{"formula": "half-Heusler ZrNiSn", "sg": "F-43m", "xc": "PET-OMat-S+D3(BJ) (machine-learned potential)", "cell volume per atom [Å³/atom]": 18.6, "expt.": "volume 19.04 Å³/atom (diffraction)"}
{"formula": "ordered In₀.₂₅Ga₀.₇₅Se₀.₇₅S₀.₂₅", "sg": "P3m1", "case": "+0.5% uniaxial strain along [0001]", "xc": "PET-OMat-S+D3(BJ) (machine-learned potential)", "cell volume per atom [Å³/atom]": 25.1}